We ran DFT-r2SCAN on Fe6HfSi6 [P6/mmm] and found that its volume is 12.5 Å³ per atom.
We ran DFT-r2SCAN on Ag3Cl2F6Ru [C2/m] and found that its volume is 17.2 Å³ per atom.
When monoclinic O2W is calculated with r2SCAN+U, the volume is 11.4 Å³ per atom. Measurements on O2W (P21/c) find a volume of 11.09 Å³/atom (diffraction).
We ran DFT-r2SCAN on Sn3Y3Zn [C2/m] and found that its volume is 25.4 Å³ per atom.
We ran DFT-r2SCAN on Au3Ge4La2Ni [P-4m2] and found that its volume is 20.2 Å³ per atom.
When AlHg2LiS4 [I-4] is calculated with DFT-r2SCAN, the volume is 22.5 Å³ per atom.
When AgGa3Sr [I-4m2] is calculated with DFT-r2SCAN, the volume is 21.1 Å³ per atom.
We ran DFT-r2SCAN on HfLaN4Y2 [P2/m] and found that its volume is 14.6 Å³ per atom.
When Na2MnTe3 [C2/m] is calculated with r2SCAN+rVV10, the volume is 27.7 Å³ per atom.
When EuLi2S4Si [I-42m] is calculated with DFT-r2SCAN, the volume is 20.0 Å³ per atom.
When Li2BiMnS4 [P2/m] is calculated with DFT-r2SCAN, the volume is 19.0 Å³ per atom.
We ran r2SCAN+rVV10 on Ag2CaCl8In [P2/m] and found that its volume is 25.1 Å³ per atom.